DFT results

Within r²SCAN+rVV10, RbCu2F5 in C2/c is found to have a density ρ of 4.51 g/cm³, an energy above the convex hull of competing phases of 31 meV/atom and a cohesive energy Ec of 3.87 eV per atom.
Within DFT (r2SCAN), Cr2Be3B in P63/mmc is found to have a maximum local magnetic moment of 1.21 μB, a magnetization of 0.00 T, a magnitude of the spin polarization at the Fermi level of 0.0 % and a FM stabilisation energy against the most favourable competing order of -12 meV per magnetic atom.
Within DFT (r2SCAN), antiperovskite Ca3PbO in Pm-3m is found to have a cell volume per atom of 22.6 Å3/atom. As measured, it has a volume of 22.77 Å³/atom (diffraction).
Within DFT (r2SCAN), CsRb2YF6 in P-31c is found to have a cell volume per atom of 24.7 Å3/atom.
RbFe(SeO3)(SeO4) in R-3m was studied in r²SCAN+U, where its transport spin polarization for the optimal current direction equals 0.0 %, its max. AM spin splitting equals 0.00 eV and its average AM spin splitting equals 0.000 eV.
bismuth manganese trioxide in Pc was studied in r²SCAN+U+rVV10, where its maximum local magnetic moment equals 3.49 μB, its magnetization equals 0.75 T, its magnitude of the spin polarization at the Fermi level equals 100 % and its FM stabilisation energy against the most favourable competing order equals 70 meV per magnetic atom. Measurements on BiMnO3 (monoclinic perovskite, C2) find an ordered moment of 3.2 μB (for Mn, 20 K, neutron powder diffraction). Measurements on BiMnO3 (monoclinic perovskite, C2/c) find a saturation moment per atom of 0.72 μB.
Within hybrid DFT (HSE06), calcium ferrite-type CaAl2O4 is found to have a total magnetic moment per atom of 0.00 μB/atom.
Within DFT (r2SCAN), Nb2CrB6 in P6/mmm is found to have a total magnetic moment per atom of 0.27 μB/atom.
Within DFT (r2SCAN), Rb2TlAl3F12 in R-3m (spin polarisation off) is found to have a formation energy per atom of -3.50 eV per atom.
Sr6NiZn3 in Immm was studied in DFT (r2SCAN), where its density ρ equals 3.85 g/cm³, its cohesive energy Ec equals 2.05 eV per atom and its DOS(EF) equals 0.84 per eV per atom.
Within DFT (r2SCAN), Ca2Rh3Si in P63/mmc is found to have a total magnetic moment per atom of 0.00 μB/atom.
Within hybrid DFT (HSE06), Ba2CuTaO6 in Fm-3m is found to have a calculated bandgap energy of 2.00 eV.